Simulation summary

Task: estimate the DFT (PBEsol) result for the monoclinic Ca-In-Bi compound Ca₂In₂Bi₃ (110) surface in C2/m (slab thickness = 8.7 Å).
Answer: surface energy γ 0.48 J m⁻²

Task: estimate the HSE06+D3(BJ) result for YClBr2 in C2/m.
Answer: computed largest energy gap near the Fermi level 5.053 eV and computed HOMO-LUMO energy gap ΔEHL 5.053 eV

Task: estimate the DFT-LDA result for tetrataenite (NiFe).
Answer: electronic density of states near the Fermi level (within about 0.2 eV) 0.619 states/eV per atom, mean carrier speed at the Fermi energy 4.855 10⁵ m/s, spin polarization P close to the Fermi level -46.48 % and largest atomic spin magnetic moment 2.697 μB
Experimentally, Fe0.5Ni0.5 (alloy, Fm-3m) has an ordered moment of 2.54 μB (single crystal, for Fe, 300 K, disordered, neutron scattering).

Task: estimate the r2SCAN meta-GGA result for a neutral H interstitial in VRh6Al in P4/mmm (32-atom cell).
Answer: maximum host-atom displacement 0.093 Å

Q: What does mTASK give for a neutral F interstitial in Cd6SSe2Te3 in C222 (24-atom cell)?
A: The computed largest energy gap near the Fermi level is 2.154 eV and the computed HOMO-LUMO energy gap ΔEHL is 0.000 eV.

Q: What does HSEsol give for the (100) surface of CdZn2Te3 in Cmc21 (13.1 Å film)?
A: The computed smallest direct gap is 2.437 eV.

Task: estimate the HSE06 hybrid DFT result for the rhombohedral sodium bisulfide (112̄0) surface in R3m (slab thickness = 11.1 Å).
Answer: surface energy γ 0.24 J m⁻²

Q: What does r2SCAN+SOC give for a (112̄0) slab of rhombohedral cesium hexafluoroaurate(V) in R3̄ (slab thickness = 8.0 Å)?
A: The ionization potential (IP) is 8.98 eV.

Task: estimate the r2SCAN meta-GGA result for W_Ta in orthorhombic lanthanum lutetium tantalum oxide LaLu₂TaO₇ in Cmcm (1/4 substitution).
Answer: substitution energy E_sub 3.57 eV

Q: What does HSE06 hybrid DFT give for the (11-20) surface of InAl3As3Sb in R3m (10.4 Å film)?
A: The average nearest-neighbor distance is 2.491 Å, the distance between the top and bottom atomic planes of the slab is 9.276 Å and the shortest interatomic contact is 2.409 Å.

Q: What does DFT (PBEsol) give for the (001) surface of HoNiGe2 in Cmcm (4.1 Å film)?
A: The average nearest-neighbor distance is 2.499 Å, the distance between the top and bottom atomic planes of the slab is 2.242 Å and the shortest interatomic contact is 2.338 Å.

Task: estimate the HSE06 hybrid DFT result for monoclinic barium zinc mercury oxide Ba₄ZnHgO₆ in Cc.
Answer: formation energy from the elements -2.08 eV atom⁻¹

Task: estimate the r2SCAN meta-GGA result for Cl_S in rhombohedral barium copper sulfide BaCu₃S₃ in R3̄ (1/12 substitution).
Answer: unit cell dimension a 6.761 Å, cell length c 22.10 Å, avg. dopant–NN distance (4 neighbors) 2.959 Å and relative change in mean atomic volume 1.999 %

Task: estimate the r2SCAN meta-GGA result for neutral V_Te in a sheet of Ti₂SiAsTe₂ (24-atom host supercell, chemical potentials taken from the elemental phases).
Answer: formation enthalpy 2.48 eV

Task: estimate the PBEsol+D3(BJ) result for orthorhombic trilithium arsenide in Immm.
Answer: average volume per atom 13.2 Å3/atom
Experimentally, Li3As (P63/mmc) has a volume of 16.27 Å³/atom (diffraction).

Task: estimate the r2SCAN meta-GGA result for the monoclinic Ge₂SeTe (010) surface in Cm (slab thickness = 10.1 Å).
Answer: ionization potential (IP) 5.04 eV

Q: What does r2SCAN+SOC give for the monoclinic Pd-Au compound Pd₅Au₇ (100) surface in C2/m (slab thickness = 6.4 Å) (remark: doubtful)?
A: The electronic density of states near the Fermi level (within about 0.2 eV) is 0.632 states/eV per atom.

Task: estimate the HISS+SOC result for the monoclinic thallium copper selenide TlCu₃Se₂ (110) surface in C2/m (slab thickness = 11.1 Å).
Answer: computed band-gap energy 1.83 eV

Q: What does DFT (PBEsol) give for orthorhombic magnesium zinc selenide MgZnSe₂ in Pna2₁?
A: The computed band-gap energy is 1.94 eV.

Task: estimate the HSE12 result for the orthorhombic Ag₂HgGeS₂Te₂ (110) surface in Fmm2 (slab thickness = 9.0 Å) (remark: doubtful: the cells may differ in a second way, such as a distortion that only some of them made, so their differences needn't come from the stated change).
Answer: computed smallest direct gap 2.136 eV

Task: estimate the DFT-LDA result for tetragonal Mg-Y-Pd compound MgYPd₂ in P4/mmm (remark: doubtful: it includes the strain energy of another functional's geometry).
Answer: formation energy from the elements -0.77 eV atom⁻¹

Task: estimate the DFT (PBEsol) result for the monoclinic germanium oxide (001) surface in C2/m (slab thickness = 10.6 Å).
Answer: surface energy γ 0.61 J m⁻²

Task: estimate the r2SCAN+rVV10 result for the (100) surface of LaNiRhSn2 in P4/nmm (6.6 Å film).
Answer: work function φ 3.94 eV

Task: estimate the r2SCAN+D4 result for Te substituting for B (site 1 of 2) in Ga2AlB2As5 in Cm (1 in 12).
Answer: computed largest energy gap near the Fermi level 0.305 eV and computed HOMO-LUMO energy gap ΔEHL 0.000 eV

Task: estimate the DFT (PBEsol) result for Pb_Sb in tetragonal cadmium antimonide CdSb₂ in I4₁22 (1/16 substitution).
Answer: electronic density of states near the Fermi level (within about 0.4 eV) 0.304 states/eV per atom

Q: What does vdW-DF2 give for monoclinic bismuth oxyselenide in C2/c?
A: The electron effective mass m* is 0.35 m₀.
Measurements on Bi2O2Se (I4/mmm) find an electron mass of 0.37 m_e (along c).

Task: estimate the HSE06 hybrid DFT result for the monoclinic barium strontium platinum oxide BaSrPtO₃ (100) surface in C2/m (slab thickness = 19.4 Å).
Answer: ionization potential (IP) 2.92 eV

Q: What does DFT (PBEsol) give for YRu4P12 in Im-3?
A: The formation energy from the elements is -0.73 eV atom⁻¹.

Q: What does B3LYP give for monoclinic In₃Ga₅P₄As₄ in Cm?
A: The computed band-gap energy is 1.48 eV.

Task: estimate the r2SCAN meta-GGA result for Se_Cl (3-fold site) in rhombohedral sodium manganese chloride Na₂Mn₃Cl₈ in R3̄m (1/16 substitution).
Answer: unit cell dimension a 7.375 Å, cell length c 19.68 Å, avg. dopant–NN distance (3 neighbors) 2.540 Å and relative change in mean atomic volume -0.439 %

Task: estimate the r2SCAN meta-GGA result for cubic Ru₄Pd₄SbAs₃ in P4̄3m.
Answer: theoretical density 9.870 g/cm3, average nearest-neighbor distance 2.504 Å, unit cell dimension a 5.828 Å, mean separation ⟨d⟩ between antimony and its 8 closest neighbors 2.593 Å and mean separation ⟨d⟩ between arsenic and its 8 closest neighbors 2.501 Å

Q: What does HSE06+D3(BJ) give for a 2D sheet of monoclinic vanadium nickel telluride VNi₂Te₃ in P2₁/m (2L)?
A: The computed band-gap energy is 0.00 eV.